Calculations on the thallium lutetium tantalum oxide TlLu7Ta8O32 (space group C2) with r2SCANh yield a calculated electronic band gap of 4.46 eV. With r2SCANh, we obtain for Mg4Zn12TeSe15 (space group Cm) a calculated fundamental gap including spin–orbit effects of 2.50 eV, a D_calc of 4.76 g/cm^3 and a signed distance to the hull of all other phases (positive above) of 19 meV/atom. With r2SCAN meta-GGA, we obtain for the lanthanum bismuth oxide La3BiO6 (space group Ia-3) a B0 of 118 GPa. With HSE06 hybrid DFT, we obtain for zinc-blende CdTe a calculated electronic band gap of 1.56 eV. In the lab, it shows a band gap of 1.5 eV (sphalerite, at Γ). With r2SCAN meta-GGA, we obtain for K2MgMoO2(AsO4)2 (space group P1) a calculated electronic band gap of 2.79 eV. With r2SCAN+rVV10, we obtain for Li4Sr3Si2N6 (space group C2/m) a modulus of rigidity of 69 GPa and a Young's modulus (Y) of 169 GPa. With r2SCAN meta-GGA, we obtain for rock-salt HfN a V/N of 11.6 A^3/atom. As measured, it has a volume of 11.53 Å³/atom (diffraction). Calculations on Sc3TlB (space group Pm-3m) with DFT-LDA yield an enthalpy of formation of -0.40 eV per atom.